DFT results

Q: What does DFT-LDA give for tetragonal Y2Pd3ZnSi4 (space group P-4m2)?
A: The enthalpy of formation is -0.88 eV/atom.

Q: What does DFT (PBEsol) give for hexagonal ordered SrNi2Mg1.5Zn1.5 (space group P6/mmm)?
A: The atomic volume is 18.0 Å3/atom.

Task: estimate the PET-OMAD-S (machine-learned potential) result for rhombohedral In6WO12 (space group R-3).
Answer: atomic volume 12.4 Å3/atom
Experimentally, it has a volume of 12.19 Å³/atom (diffraction).

Task: estimate the r²SCAN0 result for rhombohedral MgZn5S4Te2 (space group R3).
Answer: theoretical band gap 3.43 eV

Task: estimate the CHGNet 0.3.0 (machine-learned potential) result for monoclinic Pb2CoWO6 (lead cobalt tungstate) (space group C2/m).
Answer: lowest q = 0 optical phonon frequency ν_opt (minus sign if imaginary) 25.81 1/cm

Q: What does hybrid DFT (HSE06) give for monoclinic Cu2ZnSiTe3S (space group Pc)?
A: The calculated density is 5.365 g/cc, the mean nearest-neighbour (NN) spacing is 2.377 angstrom, the unit-cell parameter a is 6.805 angstrom, the b-axis length is 7.128 angstrom, the c-axis lattice parameter is 10.53 angstrom and the β angle of the conventional unit cell is 129.6 degrees.

Q: What does DFT-LDA give for orthorhombic TaW2B4 (space group Immm) (+3.38% shear, axes [100] and [010])?
A: The theoretical band gap is 0.00 eV.

Task: estimate the DFT (r2SCAN) result for trigonal ordered MoReS1.5Te2.5 (space group P3m1).
Answer: density of states N(E) averaged over approximately E_F ± 0.4 eV 0.337 states/eV per atom, spin polarization ratio near the Fermi energy 27.26 % and largest atomic spin magnetic moment 0.779 Bohr magnetons

Q: What does DFT (PBEsol) give for monoclinic HfPdNi2Si4 (space group Pm) (+2.4% axial strain along [001] at fixed cross-section)?
A: The mean nearest-neighbour (NN) spacing is 2.367 angstrom, the shortest Pd–neighbor distance in the first coordination shell is 2.483 angstrom and the d_max from Pd to its first coordination shell is 3.149 angstrom.

Task: estimate the GFN1-xTB (tight binding) result for hexagonal RhCu7 (space group P-6m2).
Answer: lowest q = 0 optical phonon frequency ν_opt (minus sign if imaginary) -43.04 1/cm

Task: estimate the HSEsol result for TaMo6 (space group Fmmm).
Answer: atomic volume 15.5 Å3/atom

Task: estimate the DFT (r2SCAN) result for trigonal In2Pb7 (space group P-31m) (in the unit cell of In2Sn7).
Answer: mean nearest-neighbour (NN) spacing 3.340 angstrom and Pb-site bond length averaged over the 12 nearest neighbours 3.382 angstrom

Task: estimate the WC result for orthorhombic ordered LaAuAl0.5In0.5Ga2 (space group Pmm2).
Answer: enthalpy of formation -0.67 eV/atom

Task: estimate the DFT (PBEsol) result for tetragonal CaCuAs (space group P4/nmm).
Answer: enthalpy of formation -0.76 eV/atom

Task: estimate the DFT (r2SCAN) result for cubic NbRu (space group Pm-3m) (in the unit cell of VRu).
Answer: mean nearest-neighbour (NN) spacing 2.590 angstrom and Nb-site bond length averaged over the 8 nearest neighbours 2.590 angstrom

Q: What does r²SCAN+D3(BJ) give for trigonal ordered Zr0.5Ti0.5SeTe (space group P3m1) (at p = 1.5 GPa)?
A: The unit-cell parameter a is 3.739 angstrom, the c-axis lattice parameter is 12.54 angstrom, the calculated density is 6.042 g/cc, the mean nearest-neighbour (NN) spacing is 2.677 angstrom, the shortest Ti–neighbor distance in the first coordination shell is 2.544 angstrom and the d_max from Ti to its first coordination shell is 2.790 angstrom.